Computed values

We ran DFT (PBE) on Hf₂Ti₃O₁₀ (space group R-3m) (under 15 GPa pressure) and found that its unit cell dimension a is 3.455 angstrom, its lattice parameter c is 41.22 angstrom, its density ρ is 7.720 g/cm^3, its mean nearest-neighbour distance is 2.043 angstrom, its min. Ti–1NN distance is 1.976 angstrom and its distance from titanium to the furthest atom in its first coordination sphere is 2.092 angstrom.
When layered perovskite Li₂SrTa₂O₇ (space group I4/mmm) (+3% uniaxial strain parallel to [001]) is calculated with DFT (PBE), the unit cell dimension a is 3.961 angstrom, the lattice parameter c is 19.04 angstrom, the density ρ is 6.395 g/cm^3, the mean nearest-neighbour distance is 2.060 angstrom, the min. O–1NN distance is 1.906 angstrom and the distance from oxygen to the furthest atom in its first coordination sphere is 2.144 angstrom. Experimentally, unstrained Li2SrTa2O7 (I4/mmm) has a = 3.95, c = 18.2 Å (diffraction).